Computed values

Calculations on the (010) surface of HfZrO4 (space group Pmmn) (3.6 Å film) with PBE yield an ionization potential (IP) of 6.2 eV.
Calculations on a neutral Si antisite on the Ru site (Si_Ru) in FeSi-type ruthenium monosilicide (space group P2_13) (32-atom cell, Si-rich) with vdW-DF-C09 (remark: doubtful: it includes the strain energy of another functional's geometry) yield an E_form of 0.7 eV.
With PBE+D3(BJ), we obtain for a neutral Sn-on-Se antisite (next to 3 Sn) in HfSnS2Se2 (space group P3m1) (24-atom cell, from the pure elements) an E_form of 1.1 eV.
With PBEsol, we obtain for the chalcopyrite zinc silicon phosphide(110) surface (space group I-42d) (5.7 Å film) a γ_surf of 1.0 J m-2.
With revPBE, we obtain for spinel mercury indium sulfide a volume per atom of 25 Å3/atom. As measured, it has a volume of 22.57 Å³/atom (diffraction).
Calculations on Hf2TiC3 (space group Immm) with PBEsol yield a length of lattice vector a of 3.193 Å, a cell parameter along the b axis of 4.524 Å, a c of 9.567 Å, a calculated density of 10.60 g/cm^3, a mean nearest-neighbor separation of 2.235 Å and a shortest interatomic distance of 2.217 Å.
With LDA, we obtain for O-site Cl (Cl_O) (2-fold site) in titania (TiO2) (space group I4/mmm) (12.5% Cl) a length of lattice vector a of 8.953 Å, a c of 3.783 Å, an average distance from the impurity site to the 2 nearest atoms of 2.335 Å and a change in average atomic volume of 8.870 %.
With SCAN, we obtain for the half-Heusler TaFeSb(110) surface (10.5 Å film) (remark: doubtful: it includes the strain energy of another functional's geometry) a γ_surf of 2.4 J m-2.
With LDA, we obtain for the (110) surface of W6C5 (space group C2/m) (4.4 Å film) a vacuum work function of 4.6 eV.
With r2SCAN+SOC, we obtain for ThBi2 (space group P4/nmm) (remark: doubtful) a density of states within about 0.2 eV of the Fermi energy of 0.401 states/eV per atom.
Calculations on the CeRh2P2(100) surface (space group P4/nmm) (8.2 Å film) with PBEsol yield a γ_surf of 1.4 J m-2.
Calculations on Pt substituting for Pd in MnFePdSi (space group F-43m) (25% Pt) with PBEsol yield a length of lattice vector a of 5.816 Å, an average distance from the impurity site to the 8 nearest atoms of 2.526 Å and a change in average atomic volume of 0.323 %.
Calculations on the Ti2HgSn(110) surface (space group Pmmm) (4.8 Å film) with PBEsol yield a vacuum work function of 4.3 eV.
Calculations on Si3CGe2 (space group Imm2) with PBEsol yield a density of states within about 0.4 eV of the Fermi energy of 0.099 states/eV per atom.
With MACE-MPA-0 (machine-learned potential), we obtain for Zr4GaAl3 (space group Pmmm) a GH of 55.92 GPa, a VRH-averaged elastic modulus E of 143.0 GPa and a highest Γ-point phonon frequency of the simulation cell of 293.1 1/cm.
Calculations on GeC2Si3N8 (space group Pm) with SCAN (remark: doubtful: it includes the strain energy of another functional's geometry) yield an excess enthalpy over a mechanical mixture of Pm Ge3Si3N8 and Pm C3Si3N8 of -38.40 meV/atom.
With PBEsol, we obtain for Sn3ZnO4 (space group Pm-3m) a density of states within about 0.4 eV of the Fermi energy of 0.218 states/eV per atom.
Calculations on the Hf2Zr2C3N(11-20) surface (space group R-3m) (4.9 Å film) with PBEsol yield a vacuum work function of 3.5 eV.
With PBEsol, we obtain for the neutral Al vacancy (V_Al) in L12 AlFe3 (32-atom cell) a density of states within about 0.4 eV of the Fermi energy of 0.788 states/eV per atom, a spin polarization near the Fermi level of -21.34 % and a largest local spin magnetic moment μ_spin of 2.347 μ_B.
With PET-MAD-S 1.6 (machine-learned potential), we obtain for Zr2Sn2GeC3 (space group Cmm2) a volume per atom of 19 Å3/atom.
With PBE, we obtain for the alpha-bismuth(0001) surface (11.5 Å film) (remark: doubtful: it includes the strain energy of another functional's geometry) a γ_surf of 0.2 J m-2. As measured, Bi (phase not stated) has a mean surface energy of 0.501 J/m² (509 to 518 K).
Calculations on GeTiO4 (space group P312) with LDA+U yield a hole effective mass (harmonic mean over directions) of 2.427 m0.
With r2SCAN, we obtain for Cd2Zn4S3Se3 (space group Cm) an enthalpy of formation of -0.8 eV atom⁻¹.
With PBE, we obtain for the (010) surface of tantala (Ta2O5) (space group Cmmm) (19.5 Å film) an ionization potential (IP) of 5.6 eV.
Calculations on a two-dimensional (2D) nanosheet of SnPtS4 (space group P2/m) (1 layer) with LDA yield a calculated Eg of 1.1 eV.
With PBE, we obtain for GeSc2Se2Te2 (space group Imm2) an enthalpy of formation of -1.0 eV atom⁻¹.
Calculations on TiNbO4 (space group P-42_1m) with LDA yield a volume per atom of 11 Å3/atom.
Calculations on the GaAlNAs(11-20) surface (space group P3m1) (3.6 Å film) with PET-OMat-S (machine-learned potential) yield a γ_surf of 0.1 J m-2.
Calculations on a two-dimensional (2D) nanosheet of CdSnCl4 (space group C2/m) (1 layer) with LDA yield a cleavage energy Ecl of 0.2 J m-2.
Calculations on the neutral Cd vacancy (V_Cd) (site 2 of 2) in Cd2SeSO8 (space group Pm) (24-atom cell) with WC yield a total spin magnetic moment of the cell of 2 μ_B and a largest local spin magnetic moment μ_spin of 0.435 μ_B.
Calculations on a (001) slab of CoPtNi (about 13 Å thick ({0001} on the underlying hexagonal axes), with Au for the outermost Pt) with WC yield a calculated Eg of 0.0 eV.
Calculations on the SnSiO4(100) surface (space group P-42_1m) (8.9 Å film) with PBE (remark: doubtful: it includes the strain energy of another functional's geometry) yield a γ_surf of 0.9 J m-2.